When MgI2 (P-3m1) is measured, the formation enthalpy is -84.8 kcal/mol, or -1.23 eV/atom.
Task: estimate the LAK result for CdI2-type MgI2.
Answer: ΔEf -1.1 eV per atom

Measurements on Li2B4O7 (I41cd) find a volume of 8.85 Å³/atom (diffraction).
Task: estimate the PBE+D3 result for Li2B4O7 in I41cd.
Answer: volume 9 Å³/atom

Experimentally, Fe3Al2Si4 (Cmcm) has a = 3.669, b = 12.385, c = 10.147 Å (293 K, diffraction, on the paper's own axes).
Task: estimate the vdW-DF-cx result for Fe3Al2Si4 in Cmcm.
Answer: cell parameter a 3.636 Å, length of lattice vector b 12.150 Å and c 10.016 Å

Experimentally, CaNb2O6 (Pbcn) has a volume of 12.41 Å³/atom (diffraction).
Task: estimate the vdW-DF3-opt2 result for CaNb2O6 in Pbcn.
Answer: volume 13 Å³/atom